First-principles data

ordered In₀.₄Al₀.₆As₀.₆P₀.₄ (space group R3m, No. 160), (0001) biaxial strain, ε_∥ = +1%, ε_⊥ = 0 | RS-DDH | calculated E_g^dir: 1.930 eV
tetradymite-type Sb₂SeTe₂ (space group R3̄m, No. 166) | HSE06+D3(BJ) (remark: doubtful: the gap is so narrow that the bands may be crossed or inverted) | calculated E_g^dir: 0.054 eV [observed: band gap = 0.34 eV (296 K, optical transmission)]
Cd5SSeTe3 (space group R3m) | HISS | calculated E_g^dir: 1.330 eV | m_h* (harmonic average over directions): 0.291 m_0
ordered Ga₀.₅Al₀.₂₅In₀.₂₅As₀.₇₅Sb₀.₂₅ (space group Cm, No. 8), (100) biaxial strain, ε_∥ = +2%, ε_⊥ = 0 | HSEsol+SOC | calculated E_g^dir: 0.626 eV | strain-induced change in total energy: 10.22 meV per atom | avg. in-plane stress (+ = tension): 3.120 GPa
Zn₃Al₂S₅Se (space group R3, No. 146), biaxially strained by -0.5% in the (0001) plane | RS-DDH | calculated E_g^dir: 3.833 eV
K₂PtSe₂ (space group Immm, No. 71), applied [100]–[010] shear of +0.75% | DD-PBE0 | calculated E_g^dir: 2.826 eV
zinc-blende GaN, +2.25% [111] uniaxial strain | DFT (PBEsol) | calculated E_g^dir: 1.570 eV [observed: unstrained GaN (zincblende, F-43m): band gap = 3.3 eV (0 K, direct)]
ZnAlNO (space group Pmc2₁, No. 26) | rVV10 | calculated E_g^dir: 2.355 eV
hexagonal diamond Si (space group P63/mmc), +1.5% biaxial strain in the (10-10) plane | B3LYP | calculated E_g^dir: 2.251 eV [observed: unstrained Si (diamond, Fd-3m): smallest direct gap = 3.4 eV (approximate)]
CaB₂Se₄ (space group Cccm, No. 66) | HISS+SOC | calculated E_g^dir: 2.741 eV
Li₃TaTe₄ (space group P4̄3m, No. 215) | hybrid DFT (HSE06) | calculated E_g^dir: 2.819 eV
BaHfV₂O₈ (space group P3̄m1, No. 164), biaxially strained by -1% in the (101̄0) plane | TPSSh | calculated E_g^dir: 4.122 eV
ScAlN2 (space group P4/mmm), +2.4% biaxial strain in the (001) plane, other dimensions held | MGGAC | calculated E_g^dir: 1.508 eV
ordered AlTeCl₀.₅Br₀.₅ (space group Cm, No. 8) | HSE06+D3 | calculated E_g^dir: 3.180 eV
H₂AlCl₅ (space group P1, No. 1) | DD-r²SCANH | calculated E_g^dir: 9.191 eV
ordered Ga₀.₅Al₀.₅As₀.₅Sb₀.₅ (space group Pmc2₁, No. 26), (100) biaxial strain, ε_∥ = +1%, ε_⊥ = 0 | SCAN0 | calculated E_g^dir: 1.578 eV | strain-induced change in total energy: 2.244 meV per atom | avg. in-plane stress (+ = tension): 1.627 GPa
YVO4 (space group I41/amd), -1.5% biaxial strain in the (001) plane | DFT (r2SCAN) | calculated E_g^dir: 3.326 eV [observed: unstrained YVO4 (I41/amd): band gap = 3.7 eV (host lattice of activated phosphor)]
Ba₂Ga₂O₅ (space group C2/m, No. 12) | TASK | calculated E_g^dir: 4.632 eV
Cs₂RbInF₆ (space group Fm3̄m, No. 225) | vdW-DF-cx | calculated E_g^dir: 5.635 eV
CuAlSnSe4 (space group I-4), +1% biaxial strain in the (001) plane | DFT (r2SCAN) | calculated E_g^dir: 0.976 eV
BiS2 (space group P-1) | SCAN+rVV10 | calculated E_g^dir: 1.548 eV
SnCd3S2Se2 (space group R3m) | hybrid DFT (HSE06) (remark: doubtful) | calculated E_g^dir: 1.406 eV
brownmillerite Sr₂In₂O₅ | DSH | calculated E_g^dir: 3.603 eV
CsAlTe₂ (space group C2, No. 5), using the CsGaTe₂ cell parameters | B3PW91 | calculated E_g^dir: 3.574 eV